Crystal & Space group & Case & Functional & Remark & Average electron effective mass [m₀] & lab value \\
\hline
C4Ge3 & C2/m, monoclinic & - & GFN1-xTB (tight binding) & doubtful & 0.65 & - \\
Sc3Ga2Al2N7 & R3m & - & HSE & - & 0.44 & - \\
hexagonal diamond Si & P6_3/mmc, hexagonal & - & vdW-DF3-opt1 & - & 0.27 & Si (Fd-3m): electron mass = 0.26 mₑ (a conductivity mass) \\
AlMgNbRu & F-43m, cubic & - & HSE & - & 0.32 & - \\
O3SnZn & R32, rhombohedral & - & r2SCAN+rVV10 & - & 0.22 & - \\
Y3GaO6 & Cmc21 & +2% biaxial strain in the (001) plane, other dimensions held & GGA-PBEsol & - & 0.44 & - \\
NiAs-type BaO & P6_3/mmc, hexagonal & under 12 GPa & GLLB-SC & - & 0.49 & BaO (phase not stated) at ambient pressure: electron mass = 0.59 m_e (600 K, Hall mobility) \\
LiGaSTe & Cc & - & r²SCAN & doubtful & 0.53 & - \\
Ba2S2SeTe & Pm, monoclinic & - & rev-vdW-DF2 & doubtful: the gap is so narrow that the bands may be inverted & 0.49 & - \\
C8H8OSe2 & P-1, triclinic & - & rVV10 & doubtful: two programs disagree under rVV10 & 3.83 & - \\
FSiSr & R-3m, rhombohedral & - & GGA-PBEsol & - & 0.29 & - \\
Hf2NbO8Sc & I-4m2, tetragonal & cell parameters taken from AlHf2NbO8 & GGA-PBEsol & - & 1.10 & - \\
BrClFH3Pb & Pnma, orthorhombic & under 1 GPa & rVV10 & - & 1.02 & - \\
Al2Ga6S3Se5 & P3m1, trigonal & -1.5% (0001) biaxial strain & HSE06+D3 & - & 0.72 & - \\
ordered inverse spinel O4TiZn2 & - & -1.5% (001) biaxial strain & GGA-PBEsol & - & 1.59 & - \\
C10H14MgN4O8 & P-1, triclinic & - & DFT-LDA & doubtful & 2.70 & - \\
ordered Mo0.5W0.5N2 & P-6m2, hexagonal & +3% (11-20) biaxial strain & GGA-PBEsol & doubtful: two programs disagree under PBEsol & 0.48 & - \\
Lu2O5Sr2 & P4/mmm, tetragonal & - & mBJ & - & 0.48 & - \\
Cl4Cs2InK & Cm, monoclinic & - & r²SCAN & - & 1.04 & - \\
Ag2BeSSiTe3 & P1, triclinic & - & TASK & - & 0.35 & - \\
MgPb4Se4Te & I4mm, tetragonal & - & GGA-PBEsol & - & 0.19 & - \\
CdMgO6Sn4 & Pm, monoclinic & - & rev-vdW-DF2 & - & 0.76 & - \\
C2H4N2O2 & P2_1/c, monoclinic & - & vdW-DF-cx & - & 1.45 & - \\
ordered ZnS0.6Se0.4 & R3m, rhombohedral & - & vdW-DF2 & - & 0.12 & - \\
rhombohedral CuO2Sc & - & - & AM05 & - & 0.71 & - \\
Na2Se2Sr & P-3m1, trigonal & +2% (11-20) biaxial strain & HSE & - & 0.24 & - \\
AlInS6Si2 & P312, trigonal & - & LMBJ & - & 0.34 & - \\
C16H4F6P2Se2 & P-1, triclinic & under 6 GPa & HSE12 & - & 2.33 & - \\
AgAu2Bi2FrK2 & C2/m, monoclinic & - & GGA-PBEsol & - & 0.16 & - \\
GeSe2 & P3_121, trigonal & - & r²SCAN & doubtful & 0.48 & - \\
2H delafossite AgAlO2 & - & - & GGA-PBEsol & - & 0.50 & - \\
Ca2Nb2O7 & C2/m, monoclinic & - & rSCAN & doubtful & 2.40 & - \\